[DFT (r2SCAN)] Sc4AsSe3 in Cmmm: atomic volume = 20.5 Å³ per atom
[DFT (r2SCAN)] vanadium iron silicide V5FeSi2 in P-4m2: atomic volume = 12.3 Å³ per atom
[r2SCAN+U+rVV10] nickel cobalt chloride NiCoCl4 in P2/m: atomic volume = 20.4 Å³ per atom
[DFT (r2SCAN)] Hf6CrSn2 intermetallic in P-62m: atomic volume = 21.2 Å³ per atom
[DFT (r2SCAN)] yttrium scandium selenide YSc2Se4 in P2/m: atomic volume = 24.4 Å³ per atom
[DFT (r2SCAN)] Zr6AuSn intermetallic in Pm-3: atomic volume = 21.5 Å³ per atom
[DFT (r2SCAN)] AgSbS2O8 in R-3: atomic volume = 12.8 Å³ per atom
[DFT (r2SCAN)] zirconium palladium nitride Zr4PdN2 in Cmcm: atomic volume = 15.7 Å³ per atom
[DFT (r2SCAN)] strontium magnesium ruthenium oxide Sr4MgRu3O12 in Im-3m: atomic volume = 12.2 Å³ per atom
[r2SCAN+U] Ba3NbV2O9 in Cm: atomic volume = 13.0 Å³ per atom
[DFT (r2SCAN)] LuPt2Si2 in I4/mmm: atomic volume = 16.7 Å³ per atom [experimental value: volume = 16.67 Å³/atom (diffraction)]
[r2SCAN+rVV10] C12H11N3 in P21: atomic volume = 9.3 Å³ per atom
[DFT (r2SCAN)] barium yttrium copper oxide Ba10Y5Cu15O34 in P-1: atomic volume = 13.6 Å³ per atom
[DFT (r2SCAN)] MnAu4Bi in P4/mmm: atomic volume = 19.3 Å³ per atom
[DFT (r2SCAN)] Ca3NiIn3Sn2 intermetallic in P-62m: atomic volume = 24.7 Å³ per atom
[DFT (r2SCAN)] Ta4W3Ir intermetallic in Pmmm: atomic volume = 16.6 Å³ per atom
[r2SCAN+rVV10] cesium lead bromide Cs3Pb2Br7 in I4/mmm: atomic volume = 42.2 Å³ per atom
[DFT (r2SCAN)] Ag6HfF12 in R-3: atomic volume = 15.3 Å³ per atom
[DFT (r2SCAN)] Mg3Ir4Sn intermetallic in Pmmm: atomic volume = 15.2 Å³ per atom
[DFT (r2SCAN)] Ba2AgSn2 intermetallic in C2/m: atomic volume = 35.2 Å³ per atom
[DFT (r2SCAN)] Mn12SiP3 in P1: atomic volume = 13.2 Å³ per atom
[DFT (r2SCAN)] lanthanum palladium platinum germanide LaPd2PtGe in I4mm: atomic volume = 19.3 Å³ per atom
[DFT (r2SCAN)] potassium lithium neptunium sulfide K2LiNpS4 in P2/m: atomic volume = 24.7 Å³ per atom
[r2SCAN+rVV10] C16H24Br2O8 in P-1: atomic volume = 9.4 Å³ per atom